With DFT-PBEsol, we obtain for YTaAg3Ga3 in P-4m2 an average volume per atom of 17.9 Å³/atom.
Calculations on GaCu2InO4 in P-3m1 with DFT-PBE yield an average volume per atom of 12.8 Å³/atom.
With MACE-MPA-0 (machine-learned potential), we obtain for NbMo in I4_1/amd a polycrystalline shear wave velocity of 2.827 km/s and a θD from the mean sound velocity of 370.4 K. Experiment gives Nb0.5Mo0.5 (alloy, bcc, Im-3m) a Debye temperature of 380 K (calorimetric).
With DFT (LDA), we obtain for Ti2GaAl in P4/mmm (+4.5% uniaxial strain along [110]) an average DOS within approximately ±0.2 eV of the Fermi level of 0.866 states/eV per atom and a Fermi-surface average of vF of 3.378 10⁵ m/s.
With DFT-PBEsol, we obtain for a nanosheet of TaNbSe2S2I4 a theoretical energy band gap of 1.35 eV.
With HSE06@PBE, we obtain for Hf2SnSiO8 in I-4m2 (-3% biaxial strain in the (001) plane) a theoretical energy band gap of 5.12 eV.
Calculations on Ta2O5 (tantala) in Cmmm (-2.4% uniaxial strain along [001]) with DFT-PBE yield an average volume per atom of 13.9 Å³/atom. Measurements on unstrained Ta2O5 (Pmmm) find a volume of 12.73 Å³/atom (diffraction).
Calculations on a nanosheet of BN (boron nitride) (+2% biaxial strain in its plane) with DFT-PBE yield an energy relative to the unstrained structure of 21.78 meV/atom and an average in-plane stress (tensile positive) of 6.456 N/m.